{"formula": "Mn3Ni3Cd2C2", "sg": "P4mm", "xc": "PET-OMat-S (machine-learned potential)", "shear modulus (Hill average) [GPa]": 62.94, "Young's modulus (Hill average) [GPa]": 162.9, "elastic constant C11 [GPa]": 223.0, "elastic constant C12 [GPa]": 90.95, "elastic constant C13 [GPa]": 78.16, "elastic constant C33 [GPa]": 245.3}
{"formula": "PdNi2ZnSb4", "sg": "P2/m", "xc": "MACE-MPA-0 (machine-learned potential)", "shear modulus (Hill average) [GPa]": 36.38, "Young's modulus (Hill average) [GPa]": 96.23}
{"formula": "stishovite (SiO₂)", "sg": "P4₂/mnm", "xc": "DFT (PBEsol)", "shear modulus (Hill average) [GPa]": 209.3, "Young's modulus (Hill average) [GPa]": 506.6, "elastic constant C11 [GPa]": 418.1, "elastic constant C12 [GPa]": 196.0, "elastic constant C13 [GPa]": 185.7, "expt.": "shear modulus 220 GPa (stishovite), Young's modulus 531 GPa (ultrasonic sound velocities), C11 466 GPa (stishovite, Brillouin scattering), C12 211 GPa (stishovite (rutile structure), 298 K), C13 203 GPa (stishovite (rutile structure), 298 K)"}
{"formula": "Ir₃Ag₃Sb₂", "sg": "P4mm", "xc": "MACE-MPA-0 (machine-learned potential)", "shear modulus (Hill average) [GPa]": 28.77, "Young's modulus (Hill average) [GPa]": 79.17, "elastic constant C11 [GPa]": 177.8, "elastic constant C12 [GPa]": 126.0, "elastic constant C13 [GPa]": 86.01, "elastic constant C33 [GPa]": 98.14}
{"formula": "CuPt-ordered InP₀.₅As₀.₅", "sg": "R3m", "xc": "MACE-MPA-0 (machine-learned potential)", "shear modulus (Hill average) [GPa]": 24.11, "Young's modulus (Hill average) [GPa]": 63.84, "elastic constant C11 [GPa]": 100.1, "elastic constant C12 [GPa]": 44.24, "elastic constant C13 [GPa]": 37.33, "elastic constant C33 [GPa]": 106.0}
{"formula": "InP", "sg": "R3̄m", "xc": "PET-MAD-S 1.6+D3(BJ) (machine-learned potential)", "shear modulus (Hill average) [GPa]": 28.90, "Young's modulus (Hill average) [GPa]": 75.13, "elastic constant C11 [GPa]": 102.6, "elastic constant C12 [GPa]": 44.98, "elastic constant C13 [GPa]": 31.99, "elastic constant C33 [GPa]": 142.9, "expt.": "InP (F-43m): shear modulus 33 GPa, Young's modulus 89 GPa"}
{"formula": "alpha-PbO2-type MgF₂", "xc": "revPBE+D3", "shear modulus (Hill average) [GPa]": 43.18, "Young's modulus (Hill average) [GPa]": 111.3, "highest zone-centre vibration of the computed cell [cm⁻¹]": 510.0, "Poisson's ratio (Hill average)": 0.289, "longitudinal speed of sound in a polycrystal [km/s]": 6.926, "transverse speed of sound in a polycrystal [km/s]": 3.771, "expt.": "MgF2 (P42/mnm): shear modulus 53.9 GPa, Young's modulus 114 GPa (298 K, Irtran 1); MgF2 (rutile, P42/mnm): Poisson's ratio 0.272 (single crystal, 293 K, Hill average from single-crystal constants, ultrasonic pulse), longitudinal speed of sound 7.41 km/s (polycrystal, 298 K, ultrasonic pulse), transverse speed of sound 4.14 km/s (polycrystal)"}
{"formula": "Ga₃P₂Sb", "sg": "P3m1", "case": "keeping the In₃P₂Sb lattice", "xc": "MACE-MPA-0 (machine-learned potential)", "shear modulus (Hill average) [GPa]": 22.25, "Young's modulus (Hill average) [GPa]": 43.98, "elastic constant C11 [GPa]": 50.81, "elastic constant C12 [GPa]": 3.84, "elastic constant C13 [GPa]": -2.78, "elastic constant C33 [GPa]": 34.64}
{"formula": "NiHgF₃", "sg": "Pm3̄m", "xc": "MACE-MPA-0 (machine-learned potential)", "shear modulus (Hill average) [GPa]": 37.40, "Young's modulus (Hill average) [GPa]": 100.4, "elastic constant C11 [GPa]": 159.9, "elastic constant C12 [GPa]": 79.61, "elastic constant C44 [GPa]": 35.69, "Poisson's ratio (Hill average)": 0.343}
{"formula": "In₂GaAlSe₆", "sg": "P6̄m2", "xc": "MACE-MPA-0 (machine-learned potential)", "shear modulus (Hill average) [GPa]": 13.58, "Young's modulus (Hill average) [GPa]": 37.76, "elastic constant C11 [GPa]": 77.78, "elastic constant C12 [GPa]": 68.37, "elastic constant C13 [GPa]": 32.43, "elastic constant C33 [GPa]": 97.71}
{"formula": "BiIn₂GaO₆", "sg": "R3", "xc": "MACE-MPA-0+D3(BJ) (machine-learned potential)", "shear modulus (Hill average) [GPa]": 54.22, "Young's modulus (Hill average) [GPa]": 143.9, "elastic constant C11 [GPa]": 246.8, "elastic constant C12 [GPa]": 136.7, "elastic constant C13 [GPa]": 87.43, "elastic constant C33 [GPa]": 174.1}
{"formula": "Pb₂Al", "sg": "I4/mmm", "xc": "PET-OMat-S (machine-learned potential)", "shear modulus (Hill average) [GPa]": 5.13, "Young's modulus (Hill average) [GPa]": 14.63, "elastic constant C11 [GPa]": 55.02, "elastic constant C12 [GPa]": 29.20, "elastic constant C13 [GPa]": 26.66, "elastic constant C33 [GPa]": 32.31}